Simulation summary

crystal & space group & system & method & remark & result & experimental value \\
\hline
Rb$_2$TiTaTe$_6$ & P2/c & - & DFT (PBEsol) & - & V/N 32.3 A^3/atom & - \\
YReB$_4$ & Cmmm & - & DFT (PBE) & - & bulk modulus B 232 GPa & - \\
Rb$_3$CoO$_3$I & P6$_3$/m & - & r²SCAN+U+rVV10 & the magnetic order is undecided & magnetic moment 0.12 μ_B/atom & - \\
AgBaLaTe3 & Cmcm & - & DFT (PBE) & - & magnetic moment 0.00 μ_B/atom & - \\
DyAuGa & Pnma & - & DFT (PBE) & - & modulus of rigidity (G) 46.3 GPa; tensile modulus 119 GPa & - \\
Mn$_3$Bi$_2$ & Ibam & - & r²SCAN with spin-orbit coupling in second variation & - & r2SCAN m$_{orb}$ at the site with the largest local moment 0.056 μ_B & - \\
Cs$_2$NiO$_3$ & Cmcm & - & r2SCAN meta-GGA & - & formation energy -1.16 eV per atom & - \\
LiYCl$_4$ & I4$_1$/a & - & r²SCANh & - & computed bandgap 5.81 eV & - \\
YPt$_2$Ge & P6$_3$/mmc & - & r²SCAN+rVV10 & - & magnetic moment 0.00 μ_B/atom & - \\
YPtIn & P$\bar{6}$2m & spin polarization neglected & r2SCAN meta-GGA & - & density 10.18 g/cm3; cohesive energy 5.19 eV per atom; N(E$_F$) 0.82 per eV per atom & - \\
La$_2$BeNiO$_6$ & Fm$\bar{3}$m & - & r2SCAN meta-GGA & - & density 7.05 g/cm3; energy above the convex hull of competing phases 98 meV per atom; cohesive energy 6.02 eV per atom & - \\
MnNb$_2$S$_4$ & Pc & - & r²SCAN+rVV10 & - & energy above the convex hull of competing phases 15 meV per atom & - \\
Be(BF$_4$)$_2$ & P4/ncc & - & DD-r²SCANH & - & computed bandgap 15.95 eV & - \\
CsAg$_2$H$_3$ & P$\bar{6}$2m & - & r2SCAN meta-GGA & - & magnetic moment 0.00 μ_B/atom & - \\
LiFe6Ge6 & P6/mmm & - & DFT (PBE) & - & V/N 13.4 A^3/atom & - \\
Lu2Co3Rh3B4 & P2/m & - & r2SCAN meta-GGA & - & formation energy -0.60 eV per atom & - \\
Rb$_2$CuFeCl$_6$ & C2/m & - & r²SCAN+U+rVV10 & - & formation energy -1.53 eV per atom & - \\
LiLaSiO$_4$ & Pbcn & - & HSE06 hybrid DFT & - & formation energy -3.07 eV per atom & - \\
SrCuAs & P6$_3$/mmc & compare: mixture & PBEsol against the same mixture & - & formation energy with respect to competing phases (PBEsol) -91 meV per atom & - \\
K$_3$FeF$_6$ & Fm$\bar{3}$m & - & PBEsol+U+V & - & d-state share of the valence band edge calculated with PBEsol+U+V 27 %; average Hubbard interaction ⟨U⟩ by the linear-response (LR) method 4.67 eV; average metal–ligand intersite Hubbard V from linear response 1.50 eV & - \\
CsLiMg$_2$Bi$_2$ & C2/m & - & HSEsol & - & V/N 33.2 A^3/atom & - \\
GdMn$_2$B$_6$ & Immm & - & r2SCAN meta-GGA & - & V/N 9.2 A^3/atom & - \\
thiospinel MgCr$_2$S$_4$ & - & transition: Curie & PBE linear response & - & linear-response Curie–Weiss temperature Θ$_{CW}$ 134 K & - \\
Ni$_3$SnP$_2$ & Cmc2$_1$ & - & r2SCAN meta-GGA & - & average energy of the filled Ni d states -2.88 eV & - \\
LuF3 & R-3c & compare: structure & BEEF-vdW & - & BEEF-vdW formation energy -4.166 eV per atom; formation energy uncertainty from the BEEF-vdW ensemble 0.240 eV per atom; BEEF-vdW error estimate for the energy above the trial's reported lower-lying structure 65 meV per atom; percentage of ensemble members favoring it over the trial's reported lower-energy structure 63 % & LuF3 (orthorhombic, Pnma): formation enthalpy = -1680 kJ/mol (298 K) \\
TcO(SeO$_3$) & P2$_1$/m & - & HSE06 hybrid DFT & - & computed bandgap 2.09 eV & - \\
BaTa$_2$O$_6$ & Cmcm & - & r2SCAN meta-GGA & - & magnetic moment 0.00 μ_B/atom & - \\
defect chalcopyrite MnGa$_2$S$_4$ & - & - & DFT (PBE) & - & largest atom-resolved magnetic moment 4.04 μ_B; saturation magnetic polarisation J$_s$ 0.00 T; magnetic energy difference ΔE = E$_{other}$ − E$_{FM}$ (lowest-energy other order) -8 meV per magnetic atom & - \\
Cs$_7$V$_2$F$_{11}$ & I4/mmm & - & r²SCAN+U & - & density 4.78 g/cm3; energy above the convex hull of competing phases 12 meV per atom & - \\
Lu$_2$MnS$_4$ & Fd$\bar{3}$m & - & r2SCAN meta-GGA & - & V/N 23.1 A^3/atom & volume = 23.26 Å³/atom (diffraction) \\
CuCdCl$_4$·4H$_2$O & P$\bar{1}$ & - & r²SCAN+rVV10 & the magnetic order is undecided & magnetic moment 0.00 μ_B/atom & - \\
MnO & P$\bar{4}$3m & transition: Curie & r²SCAN+U fit to orders, Monte Carlo & - & Curie temperature from exchange parameters fitted to energies of magnetic configurations 849 K & - \\